Computed values

DFT-r2SCAN run on HgZnS2 (P3m1, #156) finished: average volume per atom = 23 Å3/atom
DFT-r2SCAN run on Dy4Ni2InGe4 (C2/m, #12) finished: average volume per atom = 20 Å3/atom [experimental value: volume = 19.69 Å³/atom (293 K, diffraction)]
DFT-r2SCAN run on Ca4MgGa3 (P4/mmm, #123) finished: average volume per atom = 26 Å3/atom
r2SCAN+U run on K2Co3(P2O7)2·2H2O (P21/c, #14) finished: average volume per atom = 12 Å3/atom